Crystal; Symmetry; Case; experimental value; Theory; Remark; Result
Zn2La2AsSbO2; #99; In-for-Zn substitution (InZn), substituted fraction x = 1/8; -; PET-OMAD-S (machine-learned potential); -; substitutional energy 0.79 eV
Ni7Mo; #225; neutral Mo vacancy (VMo), 32-atom supercell, Ni-rich conditions; -; optPBE-vdW; doubtful: it includes the strain energy of another functional's geometry; formation energy E_f 0.34 eV
Ga3InN4; #156; -; In0.25Ga0.75N (alloy, wurtzite, P63mc): band gap = 2.71 eV (film, spectroscopic ellipsometry); vdW-DF-C09; -; "theoretical maximum gap around the Fermi energy 0.648 eV; theoretical occupied-unoccupied gap 0.648 eV"
VHfTa2C3; #1; -; -; r2SCAN; -; mean atomic volume 12.3 Å³/atom
Ga3B5N4As4; #8; neutral N vacancy (VN) (site 1 of 4), vs. pure elements, 32 atoms/cell; -; HSE06; doubtful: it includes the strain energy of another functional's geometry; formation energy E_f 1.56 eV
Sn3Ni2; #167; -; -; EV93; -; near-Fermi-level density of states (DOS, window half-width ≈ 0.2 eV) 0.475 states/eV per atom
PdCa3Ge3; #63; neutral Ge interstitial (Ge_{i}), 28-site supercell; -; PBEsol+DMFT; -; "largest local d moment surviving at long times in the paramagnet 0.004 μ_B; maximum short-time (τ = 0) d-shell moment 0.656 μ_B"
InTi2S; #160; neutral In vacancy (VIn), 28-site supercell; -; PBEsol; -; near-Fermi-level density of states (DOS, window half-width ≈ 0.4 eV) 0.814 states/eV per atom
BeSnPSb; Cc; -; -; MACE-MPA-0 (machine-learned potential); -; mean atomic volume 23.7 Å³/atom
bismuth indate; #161; Ti-for-Bi substitution (TiBi), substituted fraction x = 1/8; -; SOGGA; doubtful: it includes the strain energy of another functional's geometry; substitutional energy -2.66 eV
VMo3S6Se2; #187; Cl-for-S substitution (Cl_{S}) (site 2 of 3), substituted fraction x = 1/18; -; PET-OMat-S (machine-learned potential); doubtful: it includes the strain energy of another functional's geometry; substitutional energy 0.46 eV
Co5Nb4Sb5; #82; neutral Co vacancy (VCo) (7-fold site), vs. pure elements, 28 atoms/cell; -; MACE-MPA-0+D3(BJ) (machine-learned potential); -; formation energy E_f 1.52 eV